Simulation summary

compound & symmetry & case & theory & remark & result & observed \\
\hline
tetragonal LiNiO$_{2}$ & P4/mmm & (110) plane strained biaxially by +1.5%, remaining dimensions unchanged & DFT (PBE) & - & net magnetization 0.1 μ_B/atom & - \\
monoclinic Ge$_{13}$C$_{3}$ & Cm & - & DFT (PBEsol) & - & DOS within ~0.4 eV of E$_{F}$ 0.139 states/eV per atom & - \\
KLiTa2O6 & R3m & - & LAK & doubtful: it includes the strain energy of another functional's geometry & ΔE$_{f}$ -2.6 eV/atom & - \\
tetragonal Pt$_{2}$CoRuSi$_{8}$ & #99 & with the lattice vectors of RuCoNi$_{2}$Si$_{8}$ & DFT (PBEsol) & - & DOS within ~0.4 eV of E$_{F}$ 0.256 states/eV per atom & - \\
tetragonal ordered HgSe$_{0.8}$Te$_{0.2}$ & I$\bar{4}$m2 & -1% axial strain in the [001] direction & Stillinger-Weber (force field) & - & atomic volume 29 Å^3/atom & - \\
rhombohedral Mg$_{2}$SnGeO$_{6}$ & R3 & at 4 GPa & DFT (PBEsol) & - & atomic volume 10 Å^3/atom & - \\
trigonal Mg$_{2}$SiO$_{4}$ & P$\bar{3}$m1 & +1% axial strain in the [0001] direction & rigid-ion Morse (force field) & - & atomic volume 11 Å^3/atom & unstrained Mg2SiO4 (Pnma): volume 10.37 Å³/atom (298 K, diffraction) \\
Li6Mn5O10 & P1 & - & PBE+U & - & net magnetization 0.2 μ_B/atom & - \\
monoclinic ordered In$_{0.75}$Ga$_{0.25}$P & Cm & +1% strain along [001], no Poisson relaxation & GLLB-SC & - & computed minimum direct energy gap 1.269 eV & In0.75Ga0.25P (P63mc): band gap 1.6 eV (nanostructure, 10 K, photoluminescence assigned to band-to-band emission) \\
HfSnS2Se2 & P3m1 & at 1 GPa & optB88-vdW & - & computed band gap 0.7 eV & - \\
BaCO3 & R3m & - & DFT (PBE) & without LO-TO splitting & highest Γ-point phonon frequency 1375 1/cm & BaCO3 (Pnma): highest zone-centre phonon 1520 cm⁻¹ (unpolarised Raman) \\
Fe3PtNi8 & Pmmm & +1.5% biaxial strain in the (100) plane & DFT (PBEsol) & - & cell parameter a 3.478 angstrom; b 3.595 angstrom; c 10.74 angstrom; crystal density 10.29 g cm⁻³; mean distance to the closest neighbouring atom 2.468 angstrom; shortest Ni–neighbor distance in the first coordination shell 2.461 angstrom & - \\